Simulation summary

## Zr2P2ClBr, nanosheet, +1% biaxial strain in its plane
DFT (r2SCAN) results
remark: doubtful
ionization potential (IP): 4.3 eV

## AuInCl4 (C2/m, No. 12)
hybrid DFT (HSE06) results
theoretical band gap: 2.2 eV

## beta-indium monoselenide (P63/mmc, No. 194)
PBEsol+D3(BJ) results
elastic stiffness coefficient c33: 55.63 GPa
elastic stiffness coefficient c44: 12.36 GPa
Poisson's ratio (Voigt–Reuss–Hill average): 0.281

## Tl2ZnZrS4 (C2/m, No. 12)
DFT-PBE results
a-axis length: 15.03 Å
unit cell dimension b: 3.713 Å
unit cell dimension c: 6.862 Å
D_calc: 6.054 g/cm³
average nearest-neighbour interatomic distance: 2.650 Å
lattice angle β of the conventional cell: 96.42 degrees

## orthorhombic perovskite barium titanium oxide, +1.5% uniaxial strain along [001], other dimensions held
GW (G₀W₀@PBEsol) results
theoretical minimum direct band gap: 4.266 eV
expt.: unstrained BaTiO3 (tetragonal, P4mm): smallest direct gap = 3.13 eV (single crystal, 298 K, from k^2 extrapolation, optical absorption edge)

## tetragonal SiS2 (I-42d)
PBEsol0 results
theoretical band gap: 4.4 eV

## inverse perovskite Ba3PbO (Pm-3m), -1.6% biaxial strain in the (001) plane
DFT-PBEsol results
strain energy per atom: 4.739 meV/atom
⟨σ∥⟩ (tension positive): -1.499 GPa

## MoSnS2Te2, nanosheet
r²SCAN+rVV10 results
remark: doubtful
work function Φ: 4.8 eV

## GaAlN2 (Cm, No. 8), -2% biaxial strain in the (010) plane
DFT-PBE results
a-axis length: 11.42 Å
unit cell dimension b: 3.215 Å
unit cell dimension c: 5.380 Å
D_calc: 4.754 g/cm³
average nearest-neighbour interatomic distance: 1.901 Å
minimum distance from Ga to its nearest neighbors: 1.942 Å

## NiAuIn (P3m1, No. 156)
SevenNet-0 (machine-learned potential) results
softest optical mode frequency at q = 0 (negative if unstable): 42.60 cm⁻¹

## Sc5GaN6 (P-6m2, No. 187)
PET-OMAD-S (machine-learned potential) results
remark: without LO-TO splitting
ω_max(Γ): 676 cm⁻¹

## LuPtCd2 (P4/mmm, No. 123)
DFT-PBE results
remark: doubtful: it includes the strain energy of another functional's geometry
formation energy from the elements: -0.5 eV per atom

## TaZn2 (Fd-3m), +0.5% uniaxial strain along [111]
DFT-PBEsol results
atomic volume: 14 A^3/atom

## In3AlSbAs3 (P3m1, No. 156)
PET-MAD-S 1.6 (machine-learned potential) results
atomic volume: 29 A^3/atom

## Zr2V3Ni (R-3m, No. 166)
DFT-PBE results
theoretical band gap: 0.0 eV

## Al3PAs2 (P3m1, No. 156)
DFT-PBEsol results
atomic volume: 22 A^3/atom

## TaIrO4 (Cmmm, No. 65)
CHGNet 0.3.0 (machine-learned potential) results
atomic volume: 12 A^3/atom

## NiFePBr, nanosheet, +0.8% uniaxial strain in its plane, at right angles to a shortest lattice vector
DFT-PBEsol results
remark: without LO-TO splitting
ω_max(Γ): 434 cm⁻¹

## rock salt germanium monosulfide, at 2 GPa
MACE-MPA-0 (machine-learned potential) results
atomic volume: 20 A^3/atom
expt.: GeS (Pnma) at ambient pressure: volume = 20.48 Å³/atom (diffraction)

## RbSrClI2 (P4/mmm, No. 123), at 4 GPa
TASK results
theoretical minimum direct band gap: 6.165 eV

## In2Sb2SeTe5 (Cm, No. 8)
PBE+D3(BJ) results
formation energy from the elements: -0.2 eV per atom

## Sr2HfSnO6 (Fm-3m, No. 225)
DFT (r2SCAN) results
average electron effective mass: 0.36 mₑ

## Ge2S3Se, nanosheet
HSEsol results
remark: doubtful: the step to a band edge, which was taken from another method's bands, may not hold here
theoretical band gap: 0.8 eV

## AgGaO2 (silver gallium oxide) (I-42d, No. 122)
SCAN results
theoretical band gap: 0.2 eV
expt.: AgGaO2 (R-3m): optical gap = 2.4 eV (powder, optical onset)

## NaNbOH3 (P-1, No. 2)
DFT-PBE results
a-axis length: 4.869 Å
unit cell dimension b: 5.147 Å
unit cell dimension c: 5.886 Å
D_calc: 3.129 g/cm³
average nearest-neighbour interatomic distance: 1.962 Å
minimum distance from Na to its nearest neighbors: 2.183 Å

## B20 cobalt monosilicide
DFT-PBEsol results
atomic volume: 11 A^3/atom

## CaAl2Si2 (P-3m1, No. 164), on the lattice of SrAl2Si2
SCAN results
DOS within ~0.2 eV of EF: 0.067 states/eV per atom

## Zr2S3Te (Pmn21, No. 31), -2% biaxial strain in the (010) plane
DFT (LDA) results
remark: doubtful
DOS within ~0.4 eV of EF: 0.420 states/eV per atom

## B1 lanthanum phosphide
DFT-PBE results
atomic volume: 28 A^3/atom
expt.: volume = 27.18 Å³/atom (diffraction)

## Cs2SiF6 (Fm-3m), at 5 GPa
DFT-PBEsol results
remark: without LO-TO splitting
ω_max(Γ): 727 cm⁻¹
expt.: Cs2SiF6 (Fm-3m) at ambient pressure: highest zone-centre phonon = 723 cm⁻¹ (powder, infrared absorption in Nujol mull)

## SnGe (P3m1, No. 156)
PET-OMat-S (machine-learned potential) results
B0: 42 GPa

## tausonite (strontium titanium oxide)
PET-MAD-S 1.6 (machine-learned potential) results
atomic volume: 12 A^3/atom
expt.: volume = 11.91 Å³/atom (diffraction)